DFT results

Formula, Symmetry, Case, Method, Result, experiment
LiBeBO3, C222, -, DFT (r2SCAN), volume 6.9 A^3/atom, "LiBeBO3 (P-1): volume 8.54 Å³/atom (293 K, diffraction)"
orthorhombic Ni(NH₃)₂Br₂, No. 44, -, r2SCAN+rVV10, magnetic moment 0.00 μB/atom, -
tetragonal HgZn₄S₅, No. 82, -, hybrid DFT (HSE06), calculated direct band gap 2.62 eV, -
tetragonal Mn₂F₅, No. 85, -, r2SCAN+U, "largest site-resolved magnetic moment 4.10 μ_B; μ_0M_s 0.00 T; lowest energy among non-FM spin configurations, referenced to FM -23 meV per magnetic atom", -
triclinic Cs₃NiO₂(O₂), No. 1, -, r2SCAN+U, volumetric mass density 4.60 g/cm³; formation energy with respect to competing phases 64 meV/atom, -
cubic MnCoCuSn, No. 216, -, DFT (r2SCAN), volumetric mass density 8.59 g/cm³; formation energy with respect to competing phases 98 meV/atom; atomization energy per atom 3.78 eV atom⁻¹; density of states at the Fermi energy 0.46 per eV per atom, -
cubic NiZrF₆, No. 225, -, DFT (PBE), magnetic moment 0.00 μB/atom, -
tetragonal Rb₄CoO₂F₃, No. 129, -, DFT (r2SCAN), "largest site-resolved magnetic moment 2.58 μ_B; μ_0M_s 0.00 T; lowest energy among non-FM spin configurations, referenced to FM -131 meV per magnetic atom", -
AgMnO2, C2/m, -, r2SCAN+U+rVV10, ΔEf -1.39 eV atom⁻¹, -
monoclinic Ag₃CoF₆, No. 12, -, r2SCAN+U, calculated VBM–CBM gap 1.20 eV, -
hexagonal hafnium(III) iodide, No. 193, -, r2SCAN+rVV10, ΔEf -1.00 eV atom⁻¹, -
calcite-type titanium(III) borate, -, -, DFT (PBE), ΔEf -2.58 eV atom⁻¹, -
tetragonal ThCoAl₂Si, No. 107, -, DFT (r2SCAN), volumetric mass density 7.01 g/cm³; formation energy with respect to competing phases -19 meV/atom; atomization energy per atom 5.11 eV atom⁻¹; density of states at the Fermi energy 0.29 per eV per atom, -
Li4ThGeN4, P21/m, -, DFT (r2SCAN), ΔEf -0.84 eV atom⁻¹, -
cubic carbon dioxide, No. 205, -, DFT (r2SCAN), calculated VBM–CBM gap 7.52 eV, -
triclinic Na₂LiSe₃, No. 1, -, hybrid DFT (HSE06), calculated direct band gap 1.55 eV; volumetric mass density 3.27 g/cm³; formation energy with respect to competing phases 40 meV/atom, -
rhombohedral LuYBi₂, No. 166, -, DFT (PBE), ΔEf -0.82 eV atom⁻¹, -
monoclinic Ca₃CoRhO₆, No. 15, -, r2SCAN+U, ΔEf -2.33 eV atom⁻¹, -
monoclinic LiCoP₂O₇, No. 4, -, r2SCAN+U, magnetic moment 0.00 μB/atom, -
Lu2ZnHfO6, P21, -, r2SCANh, ΔEf -3.40 eV atom⁻¹, -
tetragonal Rh₂CrSb, No. 139, -, DFT (PBE), ΔEf -0.24 eV atom⁻¹, -
NaLiSn2S5, C2221, -, DFT (r2SCAN), calculated VBM–CBM gap 2.31 eV, -
orthorhombic TaCrP, No. 62, "double counting: fixed, kelvin: 600", "PBEsol+DMFT at 600 K with a fixed double counting, paramagnetic", "DMFT bandgap Eg in the PM phase 0.0 eV; m*/m_band (DMFT) 2.0; DMFT Sommerfeld coefficient Cel/T per formula unit 19.5 mJ/(mol K²); largest long-time local moment (z component, paramagnetic DMFT) 1.0 μ_B; largest single-axis instantaneous local moment from dynamical mean-field theory 2.16 μ_B", -
cubic NaTl₂In, No. 225, -, DFT (r2SCAN), ΔEf -0.12 eV atom⁻¹, -
cubic Hf₂TcIr, No. 225, -, DFT (r2SCAN), ΔEf -0.95 eV atom⁻¹, -
antiperovskite Sc₃InN, -, -, DFT (PBE), shear modulus of elasticity 82 GPa; elastic modulus 195 GPa, -
hexagonal LuScCo₆B₄, No. 191, -, DFT (r2SCAN), volumetric mass density 8.32 g/cm³; formation energy with respect to competing phases 8 meV/atom; atomization energy per atom 5.57 eV atom⁻¹; density of states at the Fermi energy 0.35 per eV per atom, -
orthorhombic NbWC₂, No. 62, -, DFT (PBE), volumetric mass density 11.33 g/cm³; formation energy with respect to competing phases 211 meV/atom; atomization energy per atom 7.92 eV atom⁻¹; density of states at the Fermi energy 0.27 per eV per atom, -
orthorhombic BaNiTiSeS₂, No. 63, -, DFT (r2SCAN), ΔEf -1.50 eV atom⁻¹, -
monoclinic ZrMoI₂Br₄, No. 12, -, r2SCAN+U, "largest site-resolved magnetic moment 1.68 μ_B; μ_0M_s 0.08 T; lowest energy among non-FM spin configurations, referenced to FM 1 meV per magnetic atom", -
monoclinic Tl₄CdF₆, No. 12, -, HSEsol, ΔEf -1.82 eV atom⁻¹, -
P-aurous bromide, -, -, r2SCAN+rVV10, volumetric mass density 8.45 g/cm³; formation energy with respect to competing phases 8 meV/atom; atomization energy per atom 2.75 eV atom⁻¹, "AuBr (phase not stated): cohesive energy 122.3 kcal/mol, or 2.652 eV per atom (298 K); AuBr (tetragonal): density 8.2 g/cm³ (298 K)"